Simulation summary

compound  symmetry  functional  volume [Å³ per atom]  experiment
KGeP  P63mc  r2SCAN+rVV10  24.8  -
LiBi2O5 (lithium bismuth oxide)  C2/c  r²SCAN  14.2  -
KBi2InO6  R3  r²SCAN  14.6  -
ThGe2O6  R32  r²SCAN  11.4  -
Ba2Nb3VO12 (barium niobium vanadium oxide)  P1  r²SCAN  13.6  -
Na2ZnSiSe4  I-42m  r2SCAN+rVV10  22.2  -
LiWO3(OH)·H2O  P21  r2SCAN+rVV10  9.3  -
CaRhBeSi2 (calcium rhodium beryllium silicide)  P4/nmm  PBE  16.1  -
RbCd4As3 (rubidium cadmium arsenide)  R-3m  r2SCAN+rVV10  26.7  volume 26.70 Å³/atom (200 K, diffraction)
Ba3SbBr3  Pm-3m  r2SCAN+rVV10  43.8  -
Zn2SiO4  I-42m  HSE06  12.4  Zn2SiO4 (R-3): volume 12.46 Å³/atom (diffraction)
Ti-Mn-Al compound TiMnAl2  P4/mmm  r²SCAN  14.9  -
B3AsSe6  Pa-3  r²SCAN  29.2  -
LaZnSbO  P4/nmm  r²SCAN  21.4  -
BaMoOsP2 (barium molybdenum osmium phosphide)  I-4m2  r²SCAN  20.7  -
Li-Mg-Pb compound Li3MgPb4  Im-3m  r²SCAN  23.2  -